DFT results

Compound & Space group & System & expt. & Method & Remark & Result \\
\hline
ordered Ga$_{0.5}$Al$_{0.5}$N & C2/m & - & Ga0.5Al0.5N (alloy, P63mc): electronic permittivity = 4.4 (film, in the basal plane, infrared ellipsometry) & PBEsol & - & lowest optical phonon at the zone centre (negative if imaginary) 156.9 cm⁻¹; mean electronic relative permittivity 6.508; long-wavelength refractive index (mean over directions) 2.551 \\
SnPbSi6 & P-42m & - & - & GFN1-xTB (tight binding) & - & lowest optical phonon at the zone centre (negative if imaginary) 39.85 cm⁻¹ \\
ScGaN2 & P4/mmm & at 6 GPa & - & PBEsol & - & lowest optical phonon at the zone centre (negative if imaginary) 141.2 cm⁻¹ \\
HgNaAs$_{3}$O$_{6}$ & R3 & - & - & MACE-MPA-0 (machine-learned potential) & - & lowest optical phonon at the zone centre (negative if imaginary) 37.94 cm⁻¹ \\
W4CoCu & R-3m & - & - & EAM (force field) & doubtful: it relaxed to a cell whose proportions differ from the given one's by over 8% & lowest optical phonon at the zone centre (negative if imaginary) 64.75 cm⁻¹ \\
Al$_{2}$In$_{2}$P$_{3}$Sb & Pm & - & - & LDA & - & lowest optical phonon at the zone centre (negative if imaginary) 22.66 cm⁻¹ \\
Co$_{2}$Hf & Fd$\bar{3}$m & - & - & r²SCAN & doubtful & lowest optical phonon at the zone centre (negative if imaginary) 115.7 cm⁻¹ \\
In3Ga2AlAs6 & C2 & - & - & PET-OMat-S (machine-learned potential) & - & lowest optical phonon at the zone centre (negative if imaginary) 54.63 cm⁻¹ \\
Ge4SSe3 & Imma & - & - & SevenNet-l3i5 (machine-learned potential) & - & lowest optical phonon at the zone centre (negative if imaginary) -131.3 cm⁻¹ \\
InGaPAs & Pmm2 & +0.5% biaxial strain in the (100) plane & - & PET-MAD-S 1.6+D3(BJ) (machine-learned potential) & - & lowest optical phonon at the zone centre (negative if imaginary) 74.39 cm⁻¹ \\
rocksalt CsCl & Fm$\bar{3}$m & +2% uniaxial strain along [110] & unstrained CsCl (Pm-3m): electronic permittivity = 2.62 (optical frequencies) & PBEsol & - & lowest optical phonon at the zone centre (negative if imaginary) 93.38 cm⁻¹; mean electronic relative permittivity 2.497 \\
SiNbCN & R3m & - & - & PET-OMat-S (machine-learned potential) & - & lowest optical phonon at the zone centre (negative if imaginary) 151.9 cm⁻¹ \\
SbNbS4 & P-6m2 & - & - & rVV10 & - & lowest optical phonon at the zone centre (negative if imaginary) 19.80 cm⁻¹ \\
defect chalcopyrite Ga$_{2}$ZnSe$_{4}$ & - & +1% biaxial strain in the (001) plane & - & PBE & - & lowest optical phonon at the zone centre (negative if imaginary) 77.21 cm⁻¹; mean electronic relative permittivity 7.660; long-wavelength refractive index (mean over directions) 2.768 \\
Al$_{2}$CuRu & P4/mmm & -1% biaxial strain in the (100) plane & - & PET-OMat-S (machine-learned potential) & - & lowest optical phonon at the zone centre (negative if imaginary) 144.7 cm⁻¹ \\
hcp Cd & - & - & - & PET-OMAD-S (machine-learned potential) & - & lowest optical phonon at the zone centre (negative if imaginary) 31.75 cm⁻¹ \\